Q: What does CHGNet 0.3.0 (machine-learned potential) give for Ni<sub>9</sub>Co<sub>2</sub>As [P4/mmm]?
A: The average volume per atom is 11.0 Å^3/atom.

Task: estimate the PET-MAD-S 1.6 (machine-learned potential) result for In<sub>5</sub>RhSc [P4/mmm].
Answer: average volume per atom 21.8 Å^3/atom

Task: estimate the r2SCAN result for chalcopyrite AgInSe2 [I-42d].
Answer: average volume per atom 28.1 Å^3/atom
When AgInSe2 (I-42d) is measured, the volume is 27.00 Å³/atom (diffraction).

Task: estimate the HSE06 result for SrPd5Ga2 [Immm] (+2.4% biaxial strain in the (100) plane).
Answer: average volume per atom 18.4 Å^3/atom

Q: What does rVV10 give for C<sub>6</sub>H<sub>4</sub>N<sub>2</sub>O [P2<sub>1</sub>/c] (pressurized to 0.5 GPa)?
A: The average volume per atom is 9.8 Å^3/atom.
When C6H4N2O (P21/c) at ambient pressure is measured, the volume is 10.66 Å³/atom (295 K, diffraction).

Q: What does LDA give for CdTi2Mo [P4/mmm]?
A: The average volume per atom is 16.2 Å^3/atom.

Task: estimate the rVV10 result for WSnSe<sub>4</sub> [P2/m].
Answer: average volume per atom 25.1 Å^3/atom

Task: estimate the PBEsol result for Cd<sub>3</sub>SnSe<sub>4</sub> [I4/mmm].
Answer: average volume per atom 23.3 Å^3/atom

Task: estimate the PBEsol+D3(BJ) result for cubic Na<sub>3</sub>SbSe<sub>4</sub>.
Answer: average volume per atom 23.4 Å^3/atom
Experimentally, it has a volume of 26.38 Å³/atom (diffraction).

Task: estimate the r2SCAN result for Li<sub>5</sub>NCl<sub>2</sub> [Immm].
Answer: average volume per atom 15.2 Å^3/atom

Task: estimate the HSE06+D3(BJ) result for C<sub>5</sub>H<sub>10</sub>N<sub>2</sub>O<sub>6</sub> [P2<sub>1</sub>] (pressurized to 8 GPa).
Answer: average volume per atom 7.0 Å^3/atom
Experimentally, C5H10N2O6 (P21) at ambient pressure has a volume of 9.01 Å³/atom (80 K, diffraction).

Q: What does rVV10 give for C4H10N4S2 [P21/c]?
A: The average volume per atom is 9.8 Å^3/atom.

Task: estimate the r2SCAN+rVV10 result for β-FeSi<sub>2</sub>.
Answer: average volume per atom 12.2 Å^3/atom
When it is measured, the volume is 12.54 Å³/atom (diffraction).

Task: estimate the HSE06 result for chalcopyrite AlAgSe<sub>2</sub> [I-42d] (+1% equibiaxial strain in (001)).
Answer: average volume per atom 24.9 Å^3/atom
In the lab, unstrained AlAgSe2 (I-42d) shows a volume of 23.83 Å³/atom (diffraction).

Task: estimate the rev-vdW-DF2 result for FeCoPCl [Pmm2].
Answer: average volume per atom 16.1 Å^3/atom

Task: estimate the PBEsol result for zinc blende ZnPo.
Answer: average volume per atom 31.0 Å^3/atom
Experimentally, it has a volume of 31.39 Å³/atom (diffraction).

Q: What does PBEsol give for Ni<sub>7</sub>LaO<sub>12</sub> [Im-3] (pressurized to 9 GPa) (remark: doubtful)?
A: The average volume per atom is 8.8 Å^3/atom.

Task: estimate the HSE06+D3 result for C<sub>16</sub>H<sub>10</sub>ZnN<sub>4</sub>O<sub>2</sub> [P-1] (under uniaxial strain of -1.2% in the [100] direction).
Answer: average volume per atom 10.0 Å^3/atom

Task: estimate the rVV10 result for C<sub>19</sub>H<sub>14</sub>F<sub>6</sub>N<sub>2</sub> [P-1] (remark: doubtful: the cell isn't fully relaxed).
Answer: average volume per atom 10.0 Å^3/atom
In the lab, it shows a volume of 10.38 Å³/atom (90 K, diffraction).

Task: estimate the PBEsol result for Zn<sub>4</sub>AuBa<sub>5</sub> [P4/mmm].
Answer: average volume per atom 31.3 Å^3/atom

Q: What does r2SCAN+D3(BJ) give for SnTi<sub>2</sub>Hf<sub>2</sub>S<sub>10</sub> [C2/m] (+1.6% equibiaxial strain in (100))?
A: The average volume per atom is 21.7 Å^3/atom.

Q: What does HSE06 give for ilmenite TiNiO<sub>3</sub>?
A: The average volume per atom is 10.1 Å^3/atom.
When it is measured, the volume is 10.08 Å³/atom (diffraction).

Task: estimate the r2SCAN result for Mo<sub>3</sub>Ni<sub>2</sub>O<sub>8</sub> [P6<sub>3</sub>mc] (-2% equibiaxial strain in (0001)) (remark: doubtful: this method may have relaxed the cell to another structure than the given one).
Answer: average volume per atom 11.0 Å^3/atom

Q: What does SevenNet-0 (machine-learned potential) give for PtLaSbO<sub>6</sub> [P-31m]?
A: The average volume per atom is 14.5 Å^3/atom.

Task: estimate the PBEsol result for InGa4PAs4 [R3m] (at 4 GPa).
Answer: average volume per atom 22.0 Å^3/atom

Q: What does PBEsol give for V<sub>2</sub>Sr<sub>3</sub>O<sub>8</sub> [R-3m] (+1% equibiaxial strain in (10-10))?
A: The average volume per atom is 14.0 Å^3/atom.
In experiments on unstrained V2Sr3O8 (R-3m), the volume is 14.10 Å³/atom (diffraction).

Q: What does PBEsol give for Sn<sub>2</sub>Pb<sub>2</sub>SSe<sub>3</sub> [P4mm]?
A: The average volume per atom is 26.7 Å^3/atom.

Q: What does r2SCAN give for NpAsTe [P4/nmm]?
A: The average volume per atom is 25.7 Å^3/atom.

Q: What does HSE06 give for Cd3Zn3Se5Te [P3m1] (+0.8% biaxial strain in the (0001) plane)?
A: The average volume per atom is 27.3 Å^3/atom.

Q: What does PBEsol give for NiAs-type ScTe?
A: The average volume per atom is 24.6 Å^3/atom.

Q: What does rVV10 give for C<sub>15</sub>H<sub>15</sub>N<sub>3</sub>O<sub>2</sub> [P-1] (pressurized to 4 GPa)?
A: The average volume per atom is 7.7 Å^3/atom.
In the lab, C15H15N3O2 (P-1) at ambient pressure shows a volume of 9.46 Å³/atom (120 K, diffraction).

Task: estimate the rVV10 result for MoTa<sub>4</sub>SSe<sub>9</sub> [R3m] (+2.4% equibiaxial strain in (0001)).
Answer: average volume per atom 23.0 Å^3/atom